Calculated properties

Mo3Se4 in R-3, #148 was studied in SCAN, where its calculated largest spacing between adjacent energy levels near the Fermi level equals 1.276 eV and its calculated energy gap between occupied and unoccupied states equals 0.035 eV. When Mo3Se4 (R-3) is measured, the band gap is 0 eV (Chevrel phase, a metal, no gap).
AlFe2LaO6 in Imm2, #44 was studied in HSE, where its E_form equals -2.38 eV atom⁻¹.
Within r²SCAN, a neutral Bi-on-Ti antisite defect (14-fold site) in BiTi3 in C2, #5 (supercell size: 32 atoms, chemical potential limit: Ti-rich) is found to have an energy of formation of 2.05 eV.
Within HSE, the (11-20) surface of Mn2AsSb in P-6m2 (5.6 Å film) is found to have a density of states within about 0.2 eV of the Fermi energy of 0.259 states/eV per atom, an electron spin polarization in an energy window around E_F of 93.05 % and a maximum site-projected spin moment of 4.333 μ_B.
TiMn2Pt3 in Cmmm was studied in r²SCAN (remark: not the ground state; doubtful), where its density of states within about 0.4 eV of the Fermi energy equals 0.491 states/eV per atom, its electron spin polarization in an energy window around E_F equals -27.78 %, its G_H equals 77.52 GPa, its E_VRH equals 203.4 GPa, its maximum site-projected spin moment equals 4.196 μ_B and its ν_H equals 0.312.
Within PET-OMat-S (machine-learned potential), In2ZrHf3Mg2 in Fmmm, #69 is found to have a bulk modulus K of 87 GPa.
Within HSE, the (11-20) surface plane of Al2Ag2Co in R3m, #160 (thickness t = 8.4 Å) (remark: doubtful: it includes the strain energy of another functional's geometry) is found to have a γ_surf of 1.02 J/m2.
cubic perovskite potassium niobate was studied in vdW-DF-cx, where its bulk modulus K equals 185 GPa. As measured, KNbO3 (Amm2) has a bulk modulus of 142 GPa (high-pressure X-ray diffraction).
AlB2-type Ga2Ba was studied in vdW-DF-cx, where its density of states within about 0.2 eV of the Fermi energy equals 0.630 states/eV per atom and its average Fermi velocity equals 3.181 10⁵ m/s.
Within r²SCAN, a neutral missing Ge atom (9-fold site) in Pt2Ca3Ge3 in P21/m, #11 (cell size N_atoms = 32) (remark: doubtful: the result may have an error that comes from the set-up or the analysis) is found to have an average outward movement of the atoms coordinating the defect site of 0.172 Å.
Ba2IrGa in R3m was studied in r2SCAN+SOC, where its density of states within about 0.4 eV of the Fermi energy equals 0.885 states/eV per atom.
Ti replacing Ga in wurtzite gallium nitride (1/24 substitution) was studied in r²SCAN (remark: doubtful: the run may have ended in a false, metastable or unconverged electronic or spin state), where its calculated largest spacing between adjacent energy levels near the Fermi level equals 2.500 eV and its calculated energy gap between occupied and unoccupied states equals 0.000 eV. When undoped GaN (P63mc) is measured, the band gap is 3.3 eV (298 K).
Within AM05, Al4Cu5Ni in Cm, #8 is found to have a density of states within about 0.4 eV of the Fermi energy of 0.320 states/eV per atom.
The (10-10) surface plane of Ni5Pd in P-62m, #189 (thickness t = 7.5 Å) was studied in GGA-PBEsol, where its density of states within about 0.2 eV of the Fermi energy equals 1.627 states/eV per atom, its electron spin polarization in an energy window around E_F equals -82.15 % and its maximum site-projected spin moment equals 0.857 μ_B.
Within GGA-PBEsol, FeCo2B in Pnma is found to have an E_form of -0.25 eV atom⁻¹.
Y replacing La in Ni3RuLa2 in R-3m, #166 (1/8 substitution) was studied in HSE, where its substitution energy equals -0.17 eV.
A thin (100)-oriented layer of CuPd2Fe (~8 Å slab cut parallel to {110} of the tetragonal parent structure, with Ag occupying the outermost Cu sites) was studied in r²SCAN, where its workfunction equals 4.58 eV.
CuMgP2O7 in C2/c was studied in r²SCAN, where its hole eff. mass (directional harmonic avg.) equals 1.882 m0 and its maximum site-projected spin moment equals 0.731 μ_B.
The (11-20) surface plane of Zn3MgSe3Te in P3m1, #156 (thickness t = 10.3 Å) was studied in r²SCAN, where its E_vac − E_CBM equals 3.43 eV.
The (001) surface plane of RhCa2F8 in C2/m, #12 (thickness t = 8.5 Å) was studied in GGA-PBEsol, where its ionisation energy equals 6.08 eV.
Within GGA-PBEsol, BeZn3TeS3 in R3m is found to have an E_form of -0.69 eV atom⁻¹.
Hg2MgSe3 in Cm, #8 was studied in LDA, where its E_form equals -0.56 eV atom⁻¹.
Sb replacing Sn in SnInAg6 in P-6m2, #187 (1/6 substitution) was studied in r²SCAN, where its substitution energy equals 0.18 eV.
Within mBEEF, the (11-20) surface of ScCrAs2 in R-3m (5.6 Å film) is found to have a calculated energy gap of 0.00 eV.
Within LDA, Tl replacing In in InPt4Sr in F-43m, #216 (1/4 substitution) is found to have a density of states within about 0.4 eV of the Fermi energy of 0.381 states/eV per atom.
Within HSE, the (010) surface plane of GaIn3NAs3 in Cm, #8 (thickness t = 4.0 Å) is found to have an E_vac − E_CBM of 3.42 eV.
SnNi4Ag in F-43m, #216 was studied in r²SCAN, where its calculated energy gap equals 0.00 eV.
Within HSE12s, the (110) surface of ScAgZn2 in Fm-3m (4.5 Å film) (remark: doubtful: it includes the strain energy of another functional's geometry) is found to have a γ_surf of 1.04 J/m2.
Sc replacing Ba in cubic perovskite MoBaO3 in Pm-3m, #221 (14.3% Sc doping) was studied in GGA-PBEsol (remark: doubtful: the cell's symmetry or starting geometry may have kept it from a lower structure), where its density of states within about 0.4 eV of the Fermi energy equals 0.473 states/eV per atom.
Within PET-MAD-S 1.6+D3(BJ) (machine-learned potential), Al4InP2Sb3 in Cm, #8 is found to have a transverse wave speed c_T in a polycrystalline solid of 2.773 km s⁻¹ and a Debye temperature from elastic wave velocities of 310.5 K.
Ru replacing Mn in C38-type manganese aluminum germanide (1/8 substitution) was studied in r2SCAN+rVV10, where its density of states within about 0.4 eV of the Fermi energy equals 0.388 states/eV per atom, its electron spin polarization in an energy window around E_F equals 11.97 %, its total magnetic moment per cell equals 17.36 μ_B and its maximum site-projected spin moment equals 2.783 μ_B.
A nanosheet of Ge3S2I2 in C2/m, #12 (1-layer) was studied in rVV10, where its electron band mass equals 0.19 m0.